Computed values

| formula | symmetry | case | theory | remark | result | experiment |
|---|---|---|---|---|---|---|
| CuAg | Pmmn | - | LDA | - | theoretical bandgap 0.0 eV | - |
| Sc4NSe3 | Cmmm | - | GGA-PBEsol | without LO-TO splitting | highest-frequency Γ mode without LO–TO splitting 417 cm-1 | - |
| pyrite-type ruthenium ditelluride | - | - | PET-OMAD-S (machine-learned potential) | without LO-TO splitting | highest-frequency Γ mode without LO–TO splitting 224 cm-1 | highest zone-centre phonon 247 cm⁻¹ (single crystal, 80 K, far-infrared reflectance peak) |
| Ga2SnTe | I-42d | - | TM | - | heat of formation -0.1 eV/atom | - |
| AlBN2 | Pmn21 | - | GGA-PBEsol | without LO-TO splitting | highest-frequency Γ mode without LO–TO splitting 993 cm-1 | - |
| Ca6SeS4 | C2/m | - | r²SCAN | doubtful | electron effective mass m* 0.61 m_e | - |
| Ba2V2Se2OF2 | I4/mmm | - | GGA-PBEsol | not the ground state; doubtful: it relaxed to a cell whose proportions differ from the given one's by over 8% | transverse sound velocity vt of the polycrystalline aggregate 2.772 km s⁻¹; Debye temperature derived from elastic moduli 351.5 K | - |
| Fe2CoIr6 | P-31m | +4.5% biaxial strain in the (0001) plane | GGA-PBEsol | without LO-TO splitting | highest-frequency Γ mode without LO–TO splitting 282 cm-1 | - |
| NbPt2Al3 | P4/mmm | - | GGA-PBEsol | - | density of states N(E) averaged over approximately EF ± 0.2 eV 0.430 states/eV per atom; G_VRH 56.43 GPa; VRH-averaged elastic modulus E 153.4 GPa; elastic stiffness coefficient c11 236.8 GPa; elastic stiffness coefficient c12 152.8 GPa; elastic stiffness coefficient c13 156.7 GPa | - |
| Ba2Sr2Ag | P4/mmm | - | HSE06 | - | theoretical bandgap 0.0 eV | - |
| LiYTe2 | R-3m | - | r²SCAN | - | heat of formation -1.5 eV/atom | - |
| W2Ti | Cmmm | on the lattice of W2Mo | r²SCAN+D3(BJ) | - | density of states N(E) averaged over approximately EF ± 0.2 eV 1.042 states/eV per atom | - |
| TaPt3 | Fmmm | - | WC | - | density of states N(E) averaged over approximately EF ± 0.4 eV 0.447 states/eV per atom | - |
| K3AuSe2 | R-3c | - | r²SCAN | - | volume per atom 35 Å³/atom | volume 34.49 Å³/atom (diffraction) |
| BaLa2Au | P4mm | - | HSE06 | - | theoretical bandgap 0.0 eV | - |
| ordered Hg0.5Cd0.5S0.5Se0.5 | Pmm2 | - | HSE03 | - | theoretical lowest direct bandgap 0.667 eV | - |